First-principles data

Task: estimate the r²SCAN result for AgCoAl [I4mm].
Answer: density of states within about 0.2 eV of the Fermi energy 0.435 states/eV per atom and average Fermi velocity 4.752 10⁵ m/s

Task: estimate the HSE06@PBE result for GeSi5 [Imm2].
Answer: theoretical electronic band gap 1.11 eV

Task: estimate the HSE06@PBE result for the (11-20) surface plane of ordered In0.5Al0.5P [P3m1] (14.0 Å film).
Answer: electron affinity 3.76 eV

Task: estimate the GGA-PBE result for the (010) surface plane of C54 titanium disilicide [Fddd] (6.1 Å film).
Answer: work function 4.85 eV
As measured, TiSi2 (Fddd) has a work function of 4 eV (approximate mid-value of reported values).

Q: What does revPBE give for the (100) surface plane of Pd2Ni5 [C2/m] (8.3 Å film)?
A: The work function is 4.45 eV.

Q: What does SevenNet-0 (machine-learned potential) give for InGaN2 [R-3m]?
A: The ΔEf is 0.11 eV/atom.

Q: What does GGA-PBE give for Zn substituting for Mg in MgF2 [Imma] (1 in 8)?
A: The substitution energy is 3.69 eV.

Q: What does GGA-PBEsol give for Rb4MoS4 [P-43m]?
A: The a-axis lattice constant is 6.605 Å.

Task: estimate the GGA-PBEsol result for InGa2Al3As6 [Cm].
Answer: mean atomic volume 23.6 A^3/atom

Q: What does LDA give for ordered InTe0.5Se0.5 [R3m] (remark: doubtful)?
A: The G_VRH is 15.05 GPa, the E_Hill is 38.15 GPa, the C11 is 64.50 GPa, the C12 is 20.61 GPa, the C13 is 14.28 GPa and the C33 is 33.23 GPa.

Task: estimate the PW91 result for ordered Zr0.75Ti0.25O2 [I-42m] (remark: doubtful: it includes the strain energy of another functional's geometry).
Answer: ΔEf -3.35 eV/atom

Q: What does GGA-PBEsol give for Ga5Sb2P2As [Pm]?
A: The Ga5P4As–Ga5Sb4As mixing energy (R3m endmembers as reference) is 44.63 meV/atom.

Q: What does PBEsol+D3(BJ) give for beta-Sn3N4 [P63/m] (remark: doubtful: the gap is so narrow that the bands may be crossed or inverted)?
A: The theoretical min. direct gap is 0.109 eV.
In the lab, Sn3N4 (γ, spinel, Fd-3m) shows a band gap of 1.55 eV.

Q: What does GGA-PBE give for the (11-20) surface plane of AlBAs2 [R3m] (16.7 Å film)?
A: The mean nearest-neighbour distance is 2.174 Å, the film thickness (nucleus to nucleus) is 15.87 Å and the min. internuclear distance is 2.062 Å.

Q: What does GGA-PBE give for titanium orthosilicate [Cmmm]?
A: The a-axis lattice constant is 6.298 Å, the b-axis lattice constant is 6.363 Å and the cell length c is 2.804 Å.

Q: What does PBE+D3(BJ) give for a 2D sheet of germanium phosphide [C2/m] (2 layers)?
A: The mean nearest-neighbour distance is 2.360 Å, the vertical distance between the top and bottom atoms is 11.04 Å and the mean interlayer distance is 6.107 Å.

Q: What does GGA-PBEsol give for a neutral O interstitial defect in L12 Cu3Pt (32-atom cell, Cu-rich) (remark: doubtful)?
A: The formation energy E_f is 0.18 eV.

Task: estimate the HSE06 result for a 2D sheet of WSSe (remark: doubtful).
Answer: ionization energy 5.51 eV

Q: What does GGA-PBEsol give for the (110) surface plane of LiRh2As [Fm-3m] (6.2 Å film)?
A: The theoretical electronic band gap is 0.00 eV.

Task: estimate the PBEsol+D3(BJ) result for MgZnIn4S8 [F-43m] (remark: doubtful).
Answer: hole effective mass (harmonic mean over directions) 1.022 m0

Q: What does GGA-PBEsol give for neutral interstitial O in Ba2OS [R-3m] (28-atom cell)?
A: The largest displacement of a host atom is 0.288 Å.

Q: What does GGA-PBE give for Ruddlesden-Popper barium orthoplumbate [I4/mmm]?
A: The mean atomic volume is 18.3 A^3/atom.
In the lab, it shows a volume of 17.44 Å³/atom (diffraction).

Task: estimate the GGA-PBEsol result for Na2LaLuO4 [I-4m2].
Answer: effective mass of electrons 0.40 m0

Task: estimate the GGA-PBE result for a Cu atom occupying a Ni lattice site in nickel monoboride [Cmcm] (8.33% Cu).
Answer: density of states within about 0.4 eV of the Fermi energy 0.349 states/eV per atom